Computed values

Compound & Symmetry & System & Theory & Remark & Result & expt. \\
\hline
Ti2ReNi2Ga & P-3m1 & (11-20) surface & RPBE & - & non-dissociative CO adsorption energy with the RPBE functional -1.81 eV & - \\
La2Pd6Cu & Fm-3m, #225 & - & r²SCAN & - & cell volume per atom 18.7 Å³ per atom & - \\
ordered Ge0.5Si0.5 & R-3m, #166 & neutral Ge vacancy (VGe) & r²SCAN & - & vacancy-induced change in total magnetic moment 0.25 μ_B & - \\
LiCa4B3N6 & Im-3m, #229 & - & an estimate of Ce³⁺'s light (PBEsol ΔSCF and a learned potential's force constants, scaled to measurement) & - & estimated Ce³⁺ 5d→4f emission energy 2.36 eV & - \\
V2O & P21/c, #14 & - & r²SCAN & - & crystal density 6.16 g/cm^3; E_hull (compound itself excluded from the hull) 133 meV atom⁻¹; E_coh 5.46 eV per atom; D(E_F) 0.53 per eV per atom & - \\
AgCuIn2Te2Se2 & C2 & - & r2SCAN+rVV10 & - & cell volume per atom 28.6 Å³ per atom & - \\
Ca4Al2Sb2Se3 & P-3m1 & neutral Se vacancy & r²SCAN & - & vacancy-induced change in total magnetic moment 0.00 μ_B & - \\
InGa2O3N & C2/m, #12 & - & HSE & - & heat of formation -1.42 eV per atom & - \\
Zn2Ti3Ta2O13 (101) surface & P-1, #2 & - & r²SCAN & - & surface energy 1.06 J/m² & - \\
defect chalcopyrite cadmium indium selenide & I-4, #82 & - & r2SCAN+rVV10 & - & shallow-donor binding energy in the hydrogenic effective-mass approximation 20.2 meV; hydrogenic donor radius 35.2 angstrom; static dielectric constant for point-charge screening 10.1 & - \\
Cs2Ag3Cu3Ge8Si6S24 & P2 & - & r2SCAN+rVV10 & - & net spin moment 0.00 μB per atom & - \\
Cu2FeS3 (001) surface & Cc, #9 & slab: large & r²SCAN & - & *COOH adsorption energy ΔE from r2SCAN -0.89 eV; *HCOO adsorption energy ΔE from r2SCAN -1.11 eV; adsorption energy of COOH relative to that of HCOO at the r²SCAN level 0.22 eV & - \\
Cr7Nb5O24 (010) surface & Cmm2, #35 & - & r²SCAN & - & surface energy 1.00 J/m² & - \\
BiCu2SbS4 & P21/m, #11 & - & r2SCAN+D4 & - & cell volume per atom 21.1 Å³ per atom & - \\
Ni5Al2O8 & Immm, #71 & - & r2SCAN+U & - & shear modulus G 114 GPa; Young's modulus E 287 GPa & - \\
strontium peroxide & Immm, #71 & - & r²SCAN & - & heat of formation -2.08 eV per atom & SrO2 (I4/mmm): formation enthalpy = -640 kJ/mol (298 K) \\
LiLa2AgTe4 & P-4, #81 & neutral Te vacancy (VTe) & r2SCAN+rVV10 & - & vacancy-induced change in total magnetic moment 0.00 μ_B & - \\
wolframite-type scandium tantalate & - & Mg substitutional on Sc (MgSc) & r2SCAN, against HSE06's band edges & - & acceptor ionization energy 1.03 eV & - \\
Ir2Ga & P4/mmm & - & r²SCAN & - & cell volume per atom 14.1 Å³ per atom & - \\
CsBa2PCl2 & P63/mmc, #194 & - & r2SCAN+rVV10 & - & crystal density 3.85 g/cm^3; E_hull (compound itself excluded from the hull) 19 meV atom⁻¹; E_coh 3.99 eV per atom & - \\
Y3InAs2Te2 & P3m1, #156 & - & r²SCAN & - & Wulff-averaged surface energy 0.26 J/m²; percentage of total facet area from the dominant form in the equilibrium morphology 64 %; equilibrium morphology flatness 4.22; elongation of the Wulff polyhedron 1; particle sphericity from the Wulff construction 0.64; E_f of a 5 nm nanoparticle -1.375 eV per atom & - \\
CdZn(NH2)F3 (100) surface & Pmn21, #31 & - & r²SCAN & - & surface energy 0.31 J/m² & - \\
Sc2ZrRu2CuAg & I4mm & (001) surface, slab: large & the study of adsorption in BEEF-vdW (on RPBE's structures) & - & Bayesian error estimate σ for the adsorption energy of hydrogen (BEEF-vdW) 0.14 eV; Bayesian error estimate for the CO adsorption energy (BEEF-vdW) 0.30 eV; BEEF-vdW ensemble uncertainty in the adsorption energy difference between H and CO 0.28 eV & - \\
Pt12Ge5 & I4/m, #87 & - & r²SCAN & - & cell volume per atom 15.6 Å³ per atom & - \\
SnGe19Si12 & I-43m & - & r²SCAN & - & shear modulus G 60 GPa; Young's modulus E 143 GPa & - \\
RaPdSi & P213 & (110) surface & r²SCAN & - & vacuum work function 2.07 eV & - \\
FeNi3Si4 & R3, #146 & - & r²SCAN & - & bulk modulus K 206 GPa & - \\
SrLa8Zr7N16 & P1, #1 & - & r²SCAN & - & E_hull (compound itself excluded from the hull) 26 meV atom⁻¹ & - \\
Ni3Co5Te16 & P2/m & - & r²SCAN & the magnetic order is undecided & net spin moment 0.06 μB per atom & - \\
La4Os12Ir3As49 & R-3, #148 & - & r²SCAN & - & cell volume per atom 18.7 Å³ per atom & - \\
RbIr4GaAl2Ge (001) surface & P4/nmm, #129 & - & r2SCAN+rVV10 & - & surface energy 0.12 J/m² & - \\
TlTaO4 & P2/c, #13 & neutral O vacancy (VO) & r²SCAN & - & vacancy-induced change in total magnetic moment 0.00 μ_B & - \\